Computed values

When N substituting for O (next to 2 Mg) in MgAc2O4 [I4/mmm] (1 in 20) is calculated with TASK, the net spin magnetic moment per cell is 0.998 Bohr magnetons and the maximum spin magnetic moment on a single atom is 0.570 Bohr magnetons. When a neutral N-site vacancy (VN) (2-fold site) in In4Al2N3P3 [Cm] (calculated in a cell of 36 atoms) is calculated with HSE06 hybrid DFT, the D(E) averaged from about 0.4 eV below to about 0.4 eV above EF is 0.091 states/eV per atom. We ran r2SCAN+D3(BJ)-ATM+SOC on a neutral Pd antisite on the Bi site (PdBi) in SrPd4Bi2 [I4/mcm] (calculated in a cell of 28 atoms) and found that its D(E) averaged from about 0.4 eV below to about 0.4 eV above EF is 0.496 states/eV per atom. We ran vdW-DF-cx on Cd substituting for Al (site 2 of 3) in ScIn2Al3N6 [Cm] (1 in 9) and found that its net spin magnetic moment per cell is 0.909 Bohr magnetons and its maximum spin magnetic moment on a single atom is 0.229 Bohr magnetons. We ran AM05 on KCuH2 [I-42d] and found that its calculated largest gap near EF is 2.369 eV and its calculated electronic gap between occupied and empty levels is 2.369 eV. We ran HSE06 hybrid DFT on a neutral O vacancy (next to 2 Ta) in Sr2TaO4 [I4/mmm] (35-atom cell, from the pure elements) (remark: doubtful: it includes the strain energy of another functional's geometry) and found that its formation energy is 4.61 eV. We ran HSE06 hybrid DFT on NiAgAl3 [R3m] and found that its D(E) averaged from about 0.4 eV below to about 0.4 eV above EF is 0.353 states/eV per atom. We ran DFT (PBEsol) on a substitutional Pb impurity at the Ga site (PbGa) in In2GaP2Sb [Imm2] (1 out of 5) (remark: doubtful: it relaxed to a cell whose proportions differ from the given one's by over 8%) and found that its calculated electronic gap between occupied and empty levels is 0.000 eV. When the (100) facet of ErCu2Si2 [I4/mmm] (film thickness 5.9 Å) is calculated with DFT (PBEsol), the calculated band-gap energy is 0.00 eV. We ran HSE06+D3(BJ) on an atomically thin sheet of TiSe2 [P-3c1] (thickness 1 layer) and found that its calculated min. direct gap is 0.364 eV. In experiments on TiSe2 (P-3c1), the band gap is 0.15 eV (film, 1 layer, 10 K, ARPES). We ran HSE06 hybrid DFT on the (110) facet of NiGaO3 [R-3] (film thickness 8.0 Å) and found that its calculated band-gap energy is 1.45 eV. When the (0001) facet of CmCl3 [P63/m] (film thickness 10.3 Å) is calculated with HSE06 hybrid DFT, the maximum spin magnetic moment on a single atom is 6.784 Bohr magnetons. When Sr substituting for K in KAuCdSe2 [P-1] (1 in 6) is calculated with mBEEF (remark: doubtful: it includes the strain energy of another functional's geometry), the substitution energy is -0.03 eV. When a neutral Y-site vacancy (VY) in Y3RuGa3Ge2 [P31m] (relative to the pure elements, supercell of 27 atoms) is calculated with DFT (PBEsol), the formation energy is 3.65 eV. When W substituting for Ir in Nb3Ir [Pm-3n] (1 in 8) is calculated with HSE06 hybrid DFT, the D(E) averaged from about 0.4 eV below to about 0.4 eV above EF is 0.481 states/eV per atom. When CaNi4Sn2 [I4/mcm] is calculated with SG4, the D(E) averaged from about 0.4 eV below to about 0.4 eV above EF is 0.693 states/eV per atom.